Computed values

CsAu [Pm-3m] / RPBE+D3 / volume per atom 46.4 Å3/atom; vs experimental value: volume 38.60 Å³/atom (293 K, diffraction)
B11 TiAg [P4/nmm], -1.5% biaxial strain in the (001) plane / PBE+rVV10L / volume per atom 17.0 Å3/atom; vs experimental value: unstrained TiAg (P4/mmm): volume 17.17 Å³/atom (diffraction)
rock-salt ScN [Fm-3m] / DFT-PBE / volume per atom 11.4 Å3/atom; vs experimental value: volume 10.94 Å³/atom (diffraction)
zinc telluride (ZnTe) [F-43m], at 4.5 GPa / DFT-PBEsol / bulk modulus 70 GPa; vs experimental value: ZnTe (F-43m) at ambient pressure: bulk modulus 51 GPa